We ran DFT (r2SCAN) on a neutral O vacancy (site 4 of 4) in NaInW2O8 (P2) (24-atom cell, from the pure elements) and found that its defect formation energy is 5.4 eV.

We ran HSE06@PBE on a freestanding sheet of gallium(II) sulfide and found that its computed band gap is 3.1 eV.

When a (11-20)-oriented surface of GaAlNP (P3m1, #156) (t_film = 8.7 Å) is calculated with HSEsol, the ionization potential is 5.4 eV.

We ran DFT (PBEsol) on neutral antisite N on the P sublattice in Hf2Nb2C2PN (I4/mmm, #139) (supercell of 32 atoms) and found that its density of states within about 0.4 eV of the Fermi level is 0.399 states/eV per atom.

We ran HSE06@PBE on a (0001)-oriented surface of indium sulfide (R-3c, #167) (t_film = 8.8 Å) and found that its electron affinity is 4.8 eV.

When a (11-20)-oriented surface of InAlP2 (P3m1, #156) (t_film = 8.0 Å) is calculated with hybrid DFT (HSE06), the computed band gap is 2.5 eV. When In0.5Al0.5P (zincblende random alloy, F-43m) is measured, the smallest direct gap is 2.6 eV (film, low-temperature optical absorption).

When C incorporated on the N sublattice in antiperovskite Mn3AlN (dopant: C, 25%) is calculated with DFT (LDA), the density of states within about 0.4 eV of the Fermi level is 0.856 states/eV per atom, the spin polarisation near the Fermi level is -14.31 %, the net spin moment of the cell is 11.36 μB and the largest spin moment on one atom is 0.979 μB.

We ran DFT (LDA) on B2NP (R3m) and found that its volume is 9 Å³ per atom.